{"compound": "HfZr4Ti2N7", "space_group": "R3m", "system": "C dopant on a N site (C_N) (site 2 of 7), dopant: C, 14.3%", "method": "optB88-vdW", "density of states N(E) averaged over approximately E_F ± 0.4 eV [states/eV per atom]": 0.348}
{"compound": "Ba5SrLa2In8", "space_group": "I4/mmm", "method": "WC", "remark": "doubtful: it includes the strain energy of another functional's geometry", "E_form [eV per atom]": -0.51}
{"compound": "Cs2MoOBr5", "space_group": "I4mm", "system": "(100) surface, 15.0 Å film", "method": "PBEsol", "largest on-site spin moment [μB]": 0.435}
{"compound": "WCuAl (0001) surface", "space_group": "P3_112", "system": "10.6 Å thick film", "method": "r²SCAN", "vacuum work function [eV]": 4.56}
{"compound": "AuCu5Sn6", "space_group": "P-31m", "method": "r²SCAN", "E_form [eV per atom]": -0.01}
{"compound": "Sr2CoReO6", "space_group": "P21/c", "system": "neutral Co-on-Sr antisite, 40-atom cell", "method": "r²SCAN", "remark": "not the ground state; doubtful", "net μ_spin per cell [μB]": 11, "largest on-site spin moment [μB]": 2.588}
{"compound": "CdSnPAs", "space_group": "I2_12_12_1", "method": "MACE-MPA-0 (machine-learned potential)", "average volume per atom [Å^3/atom]": 27.7}
{"compound": "BeCu2Cl4", "space_group": "I-42m", "system": "neutral Be-on-Cu antisite, 35-atom cell, from the pure elements", "method": "r²SCAN", "formation energy [eV]": 1.27}
{"compound": "MnAl6Si2 (10-10) surface", "space_group": "P-62m", "system": "11.8 Å thick film", "method": "optB86b-vdW", "remark": "doubtful: it includes the strain energy of another functional's geometry", "surface formation energy [J m⁻²]": 1.14}
{"compound": "NiO2", "space_group": "P6_3mc", "system": "2D sheet, 2L", "method": "HSEsol", "calculated min. direct gap [eV]": 2.902}
{"compound": "RuPt12Pd3", "space_group": "P4/mmm", "method": "AM05", "density of states N(E) averaged over approximately E_F ± 0.4 eV [states/eV per atom]": 1.491}
{"compound": "UTcC2 (001) surface", "space_group": "Pnma", "system": "16.4 Å thick film", "method": "r²SCAN+D3(BJ)", "vacuum work function [eV]": 4.71}
{"compound": "ZrAg2In", "space_group": "P4mm", "method": "LDA", "calculated bandgap energy [eV]": 0.00}
{"compound": "ZrRuCoGa (110) surface", "space_group": "F-43m", "system": "8.6 Å thick film", "method": "HSE06", "density of states N(E) averaged over approximately E_F ± 0.2 eV [states/eV per atom]": 0.320}
{"compound": "CdZn2S3", "space_group": "Cmc2_1", "method": "MACE-MPA-0 (machine-learned potential)", "bulk modulus K [GPa]": 64}
{"compound": "Ti3ZnN", "space_group": "P63/mmc", "system": "As substituting for N, 1 in 6", "method": "PBEsol", "ΔE_sub [eV]": 5.34}
{"compound": "MnCo4In3", "space_group": "C2/m", "method": "PBEsol", "magnetic moment [μ_B/atom]": 0.68}
{"compound": "BeCd3S2Te2", "space_group": "R3m", "method": "r²SCAN+D4", "reciprocal of the direction-averaged inverse hole effective mass [mₑ]": 0.315}
{"compound": "ZnMoF6", "space_group": "C2/m", "system": "sheet, 2 layers", "method": "r²SCAN", "largest on-site spin moment [μB]": 1.259}
{"compound": "RbAg3Br6", "space_group": "P1", "system": "neutral Ag vacancy defect (Vac_Ag) (site 1 of 3), relative to the pure elements, supercell of 30 atoms", "method": "LDA", "remark": "doubtful: it includes the strain energy of another functional's geometry", "formation energy [eV]": 1.22}
{"compound": "CoCu2Al4", "space_group": "R-3m", "method": "r²SCAN", "lattice parameter a [Å]": 2.750, "cell parameter along the c axis [Å]": 42.77, "crystallographic density D_x [g/cc]": 5.228, "mean NN distance [Å]": 2.520, "shortest interatomic distance d_min [Å]": 2.464}
{"compound": "W2BC2", "space_group": "Imm2", "method": "N12", "average volume per atom [Å^3/atom]": 9.2}
{"compound": "Sb2Se2S", "space_group": "Cm", "method": "HSE06+D3", "calculated bandgap energy [eV]": 0.82, "measured": "Sb2Se2S (alloy, Pnma): band gap = 1.25 eV (nanostructure, optical absorption)"}
{"compound": "Sr4Ir2Cd3In", "space_group": "Cm", "method": "optB88-vdW", "remark": "doubtful: it includes the strain energy of another functional's geometry", "E_form [eV per atom]": -0.33}
{"compound": "ilmenite-type NiTiO3", "method": "HSE06", "remark": "not the ground state", "calculated largest eigenvalue gap in the neighborhood of the Fermi level [eV]": 3.932, "calculated ε(lowest unoccupied) − ε(highest occupied) [eV]": 3.932, "largest on-site spin moment [μB]": 1.733, "measured": "ordered moment = 2.2 μB (trigonal, for Ni, 4.2 K)"}
{"compound": "Ca5Bi3", "space_group": "P6_3/mcm", "system": "neutral antisite Ca on the Bi sublattice (Ca_Bi), Ca-rich environment, 32 atoms per supercell", "method": "LDA", "remark": "doubtful: it includes the strain energy of another functional's geometry", "formation energy [eV]": 0.91}
{"compound": "AgPd2AuO4", "space_group": "P2/m", "system": "N dopant on an O site (N_O) (3-fold site), 1 out of 12", "method": "vdW-DF-C09", "remark": "doubtful: it includes the strain energy of another functional's geometry", "ΔE_sub [eV]": 2.42}
{"compound": "Ti6CoSb2", "space_group": "P-62m", "method": "r²SCAN", "density of states N(E) averaged over approximately E_F ± 0.4 eV [states/eV per atom]": 0.923}
{"compound": "Mg2NF", "space_group": "I41/amd", "system": "As substituting for N, 1 in 10", "method": "HSE06", "remark": "doubtful: two programs disagree under PBEsol", "ΔE_sub [eV]": 2.82}
{"compound": "VPdS2 (11-20) surface", "space_group": "P-6m2", "system": "6.1 Å thick film", "method": "HSE06", "density of states N(E) averaged over approximately E_F ± 0.2 eV [states/eV per atom]": 0.316}
{"compound": "TiVSn2S8", "space_group": "P2/m", "system": "2D sheet, 2L", "method": "rVV10", "remark": "doubtful: the cells may differ in a second way, such as a distortion that only some of them made, so their differences needn't come from the stated change", "vacuum work function [eV]": 6.02}
{"compound": "RuSi4P4", "space_group": "P1", "system": "Sn dopant on a Si site (Sn_Si) (site 2 of 4), 1 out of 16", "method": "MS-PBEl", "remark": "doubtful: it includes the strain energy of another functional's geometry", "ΔE_sub [eV]": 0.91}